HfPdCuIn (F4̄3m) (+1.5% (110) biaxial strain) was studied in r2SCAN, where its density of states N(E) averaged over approximately EF ± 0.2 eV equals 0.374 states/eV per atom, its ⟨vF⟩ equals 5.386 10⁵ m/s, its strain energy equals 5.043 meV per atom and its mean in-plane stress σ∥ (positive = tensile) equals 3.203 GPa. SrAlSi₂ (P3̄m1) was studied in HISS (remark: doubtful), where its density of states N(E) averaged over approximately EF ± 0.2 eV equals 0.120 states/eV per atom. TaRh₂Zn (P4/mmm) was studied in optB86b-vdW, where its density of states N(E) averaged over approximately EF ± 0.2 eV equals 0.766 states/eV per atom and its ⟨vF⟩ equals 4.544 10⁵ m/s. ScNbMoGa (P4mm) (-0.5% (110) biaxial strain) was studied in r2SCAN+rVV10, where its density of states N(E) averaged over approximately EF ± 0.2 eV equals 0.660 states/eV per atom, its ⟨vF⟩ equals 3.323 10⁵ m/s, its strain energy equals 0.593 meV per atom and its mean in-plane stress σ∥ (positive = tensile) equals -1.038 GPa. FeC₂N₂S₂ (C2/m) (+1.5% uniaxial deformation along [100], cell otherwise fixed) was studied in LDA (remark: not the ground state), where its density of states N(E) averaged over approximately EF ± 0.2 eV equals 0.641 states/eV per atom, its spin polarization near the Fermi level equals -83.67 % and its largest local magnetic moment (spin contribution) equals 3.359 μ_B. Measurements on unstrained FeC2N2S2 (C2/m) find an ordered moment of 4.95 μB (for Fe, 10 K, neutron powder diffraction). Within HISS+SOC, YTaGe (P4/nmm) (in the YZrGe lattice) is found to have a density of states N(E) averaged over approximately EF ± 0.2 eV of 0.754 states/eV per atom. Within r2SCAN, PdAl (Pmmn) is found to have a density of states N(E) averaged over approximately EF ± 0.2 eV of 0.425 states/eV per atom and a ⟨vF⟩ of 7.158 10⁵ m/s. Ti₂SiGe₃ (Amm2) was studied in SCAN, where its density of states N(E) averaged over approximately EF ± 0.2 eV equals 0.804 states/eV per atom. Within OFR2, γ-TiAl (P4/mmm) (sheared by +2.4% between the [001] and [110] axes) is found to have a density of states N(E) averaged over approximately EF ± 0.2 eV of 0.852 states/eV per atom, a ⟨vF⟩ of 3.826 10⁵ m/s, a strain energy of 3.540 meV per atom and a shear stress τ of 2.961 GPa. Within r2SCAN-L, PtNiSi (P4/nmm) is found to have a density of states N(E) averaged over approximately EF ± 0.2 eV of 0.119 states/eV per atom. Zr₃STe₅ (P3m1) was studied in vdW-DF3-opt2, where its density of states N(E) averaged over approximately EF ± 0.2 eV equals 0.296 states/eV per atom. Ti₂NbGe₂Si₄ (C222) was studied in r2SCAN, where its density of states N(E) averaged over approximately EF ± 0.2 eV equals 0.293 states/eV per atom. Nb₃Ni₂ (I4/mmm) was studied in PBEsol, where its density of states N(E) averaged over approximately EF ± 0.2 eV equals 0.916 states/eV per atom, its C11 equals 323.0 GPa, its C12 equals 126.5 GPa, its C13 equals 150.2 GPa, its C33 equals 328.1 GPa and its C44 equals 83.97 GPa. Within PBEsol+SOC, Fe₃Rh₄Ge (P4/mmm) (at 8 GPa) is found to have a density of states N(E) averaged over approximately EF ± 0.2 eV of 0.882 states/eV per atom, a largest local magnetic moment (spin contribution) of 3.077 μ_B and a largest orbital moment magnitude on any atom of 0.092 μ_B. Within vdW-DF3-opt1, TaTi₂Ru₃ (P4/mmm) is found to have a density of states N(E) averaged over approximately EF ± 0.2 eV of 0.616 states/eV per atom. Within r2SCAN, CaZnSi (P63/mmc) is found to have a density of states N(E) averaged over approximately EF ± 0.2 eV of 0.200 states/eV per atom.